Simulation summary

Q: What does r2SCAN meta-GGA give for the (110) surface of V5Cr4Zn in P4/mmm (6.2 Å film)?
A: The surface energy σ is 2.98 J/m2.

Task: estimate the HSE06 hybrid DFT result for rhombohedral Pb$_{2}$Cd$_{2}$SnSe$_{5}$ in No. 166.
Answer: calculated bandgap energy 0.85 eV

Task: estimate the HSE06 hybrid DFT result for a neutral tellurium vacancy (site 1 of 4) in hexagonal TiMo$_{3}$Te$_{8}$ in No. 187 (36-atom cell, from the pure elements) (remark: doubtful: it includes the strain energy of another functional's geometry).
Answer: defect formation energy 2.49 eV

Q: What does r2SCAN meta-GGA give for orthorhombic Ta$_{6}$W$_{5}$Al in No. 71?
A: The density of electronic states g(E) within roughly 0.4 eV on either side of the Fermi level is 0.663 states/eV per atom.

Q: What does r2SCAN meta-GGA give for tetragonal Ba$_{2}$SrNBi in No. 123?
A: The calculated energy of the lowest unoccupied state relative to the highest occupied state is 0.000 eV.

Task: estimate the LAK result for substitutional tantalum on the yttrium site in tetragonal YRuSn$_{3}$ in No. 107 (1 in 5).
Answer: density of electronic states g(E) within roughly 0.4 eV on either side of the Fermi level 0.432 states/eV per atom

Q: What does GGA-PBEsol give for Bi substituting for Mn (12-fold site) in Mn4N in Pm-3m (3.12% Bi) (remark: doubtful)?
A: The density of electronic states g(E) within roughly 0.4 eV on either side of the Fermi level is 0.947 states/eV per atom.

Task: estimate the r2SCAN meta-GGA result for a neutral cobalt-on-zinc antisite (site 1 of 4) in tetragonal Co$_{2}$AgZn$_{9}$ in No. 123 (48-atom cell).
Answer: density of electronic states g(E) within roughly 0.4 eV on either side of the Fermi level 0.343 states/eV per atom, spin polarisation near the Fermi level -32.65 %, total spin magnetic moment of the cell 14.05 Bohr magnetons and maximum site-projected spin moment 1.817 Bohr magnetons

Task: estimate the r2SCAN meta-GGA result for orthorhombic Pb$_{3}$SnSSe$_{3}$ in No. 38.
Answer: a-axis lattice constant 4.297 Å, b-axis lattice constant 12.18 Å and cell length c 8.738 Å

Q: What does r2SCAN meta-GGA give for tetragonal CaCuO$_{2}$ in No. 123?
A: The density of electronic states g(E) within roughly 0.4 eV on either side of the Fermi level is 0.176 states/eV per atom.

Task: estimate the OFR2 result for orthorhombic Zr$_{3}$Ti$_{5}$PN$_{7}$ in No. 21 (middle pair).
Answer: density of electronic states g(E) within roughly 0.4 eV on either side of the Fermi level 0.474 states/eV per atom

Task: estimate the PBEsol+DMFT result for orthorhombic MnFe$_{3}$Ni in No. 42.
Answer: calculated bandgap energy 0.00 eV

Task: estimate the PET-OMat-S+D3(BJ) (machine-learned potential) result for rhombohedral Hf$_{4}$Te$_{3}$SH$_{4}$Br$_{4}$ in No. 160.
Answer: V/N 19.5 Å3/atom

Q: What does PET-OMat-S (machine-learned potential) give for a neutral arsenic vacancy (8-fold site) in tetragonal KBe$_{4}$As$_{3}$ in No. 123 (32-atom cell, from the pure elements)?
A: The defect formation energy is 2.68 eV.

Q: What does HSE06 hybrid DFT give for monoclinic LaLu$_{3}$O$_{6}$ in No. 8?
A: The average distance d$_{avg}$ from Lu to the 7 nearest atoms is 2.388 Å and the average distance d$_{avg}$ from La to the 7 nearest atoms is 2.493 Å.

Q: What does r2SCAN meta-GGA give for a neutral tin vacancy (next to 6 Ni) in hexagonal Ni$_{3}$InSn$_{5}$ in No. 191 (27-atom cell)?
A: The mean outward displacement of first-shell atoms from the defect site is 0.041 Å and the maximum atomic displacement in the host lattice is 0.062 Å.

Q: What does DFT-LDA give for monoclinic SrVO$_{3}$ (010) in No. 11 (5.9 Å film)?
A: The magnetic moment per atom is 0.20 μ_B/atom.

Q: What does HSE06 hybrid DFT give for a neutral Al vacancy (site 1 of 2) in ScAl3N4 in Amm2 (64-atom cell)?
A: The mean outward displacement of first-shell atoms from the defect site is 0.283 Å and the maximum atomic displacement in the host lattice is 0.410 Å.

Q: What does r²SCAN+D3(BJ) give for an isolated sheet of trigonal germanium monophosphide (GeP) in No. 164 (1 layer)?
A: The ionisation energy is 6.00 eV.

Task: estimate the HSE06 hybrid DFT result for tetragonal CsRbAu$_{2}$S$_{4}$ in No. 83.
Answer: K$_{0}$ 24 GPa

Task: estimate the HSE06 hybrid DFT result for rhombohedral In$_{3}$Se in No. 166 (remark: doubtful: it includes the strain energy of another functional's geometry).
Answer: enthalpy of formation -0.21 eV per atom

Task: estimate the HSE06 hybrid DFT result for a (001) slab of silver nickel oxide (AgNiO$_{2}$) (about 7 Å thick (on the ordered crystal's own axes), with Au for the outermost Ag).
Answer: work function Φ 5.58 eV

Q: What does HSE06 hybrid DFT give for a neutral N vacancy (site 2 of 4) in Sc4InAlN6 in P2/m (24-atom cell, from the pure elements) (remark: doubtful: it includes the strain energy of another functional's geometry)?
A: The defect formation energy is 3.03 eV.

Q: What does DFT-LDA give for orthorhombic BaAg$_{2}$GeSe$_{2}$S$_{2}$ in No. 42 (remark: doubtful: it includes the strain energy of another functional's geometry)?
A: The enthalpy of formation is -0.74 eV per atom.

Task: estimate the MACE-MPA-0 (machine-learned potential) result for Ni4Au2CuAgPb8 in C2/m.
Answer: transverse wave speed c$_{T}$ in a polycrystalline solid 1.403 km s⁻¹ and Debye temperature from elastic wave velocities 166.6 K

Task: estimate the GGA-PBEsol result for a neutral molybdenum vacancy in tetragonal MoSn$_{2}$ in No. 140 (24-atom cell, Mo-rich).
Answer: defect formation energy 0.91 eV

Task: estimate the BLYP result for hexagonal La$_{3}$Pd$_{2}$CuAl$_{3}$ (10$\bar{1}$0) in No. 189 (12.5 Å film).
Answer: work function Φ 1.64 eV

Q: What does TASK give for cubic V$_{6}$WGe in No. 200?
A: The density of electronic states g(E) within roughly 0.4 eV on either side of the Fermi level is 0.800 states/eV per atom.

As measured, SrIrO3 (orthorhombic perovskite, Pnma) has a work function of 5.3 eV (film, XPS secondary electron cut-off).
Q: What does r²SCAN+SOC give for 3C-SrIrO$_{3}$ (100) (5.6 Å film)?
A: The work function Φ is 4.37 eV.

Q: What does DFT-LDA give for trigonal MgCd$_{2}$Se$_{3}$ (11$\bar{2}$0) in No. 164 (7.9 Å film) (remark: doubtful: it includes the strain energy of another functional's geometry)?
A: The surface energy σ is 0.67 J/m2.

Task: estimate the AM05 result for Ti4CrWGa4 in P4/m (remark: doubtful: it includes the strain energy of another functional's geometry).
Answer: enthalpy of formation -0.31 eV per atom

Task: estimate the HSE06 hybrid DFT result for substitutional calcium on the potassium site in tetragonal KAuH$_{3}$ in No. 139 (1 in 8).
Answer: calculated widest gap in the density of states around E$_{F}$ 1.634 eV and calculated energy of the lowest unoccupied state relative to the highest occupied state 0.000 eV